{"compound": "Sr2CaMg6N6", "space_group": "P-31m", "method": "WC", "volume per atom [Å^3/atom]": 14.1}
{"compound": "GaHgS₂", "space_group": "I4/mcm", "method": "PET-OMAD-S (machine-learned potential)", "Voigt–Reuss–Hill shear modulus [GPa]": 21.26, "Young's modulus (Voigt–Reuss–Hill average) [GPa]": 54.60, "c11 [GPa]": 74.88, "c12 [GPa]": 38.39, "c13 [GPa]": 12.10, "c33 [GPa]": 105.0}
{"compound": "CaPt6B2", "space_group": "P6/mmm", "method": "SevenNet-0 (machine-learned potential)", "c44 [GPa]": 4.69, "ν_VRH": 0.428}
{"compound": "magnesium metavanadate", "space_group": "C2/m", "method": "PBE0-1/3", "remark": "doubtful: a label or description may not fit the structure that was computed", "calculated lowest direct bandgap [eV]": 5.923}
{"compound": "B₄NP₂As", "space_group": "Cm", "method": "MACE-MPA-0 (machine-learned potential)", "bulk modulus B0 [GPa]": 175}
{"compound": "Ga₂AlLa₃Mg₃Si₃", "space_group": "C2", "method": "PET-OMat-S (machine-learned potential)", "enthalpy of formation [eV per atom]": -0.39}
{"compound": "aluminum tantalate", "space_group": "F4̄3m", "experiment": "AlTaO4 (C2/m): volume = 11.73 Å³/atom (diffraction)", "method": "PBE0-1/3", "volume per atom [Å^3/atom]": 23.3}
{"compound": "AlB₃N₄", "space_group": "P4̄m2", "system": "under 3 GPa pressure", "method": "BLYP", "calculated band gap [eV]": 3.70}
{"compound": "yttrium disilicide", "space_group": "P6/mmm", "system": "under +2.4% shear between [0001] and [11̄00]", "method": "DFT-PBEsol", "lowest optical phonon frequency at Γ (imaginary shown as negative) [cm^-1]": 140.1}
{"compound": "sodium azide", "space_group": "C2/m", "experiment": "a = 6.211, b = 3.658, c = 5.323 Å (on the paper's own axes); NaN3 (F5_1, trigonal, R-3m): density = 1.846 g/cm³", "method": "DFT-r2SCAN", "volumetric mass density [g/cm3]": 1.957, "mean distance to the closest neighbouring atom [Å]": 1.493, "unit-cell edge length a [Å]": 6.085, "cell length b [Å]": 3.628, "c-axis lattice parameter [Å]": 5.177, "angle β between the conventional lattice vectors a and c [degrees]": 105.1}
{"compound": "ZnBaSi", "space_group": "P6₃/mmc", "method": "DFT-r2SCAN", "enthalpy of formation [eV per atom]": -0.47}
{"compound": "CoCa₃C₄", "space_group": "C2/m", "system": "ε_biax = +1% in the (100) plane, all other strains zero", "method": "DFT-r2SCAN", "mean distance to the closest neighbouring atom [Å]": 1.840, "distance from cobalt to the closest atom in its first coordination shell [Å]": 1.803, "longest Co–neighbour distance in the first coordination sphere [Å]": 1.803}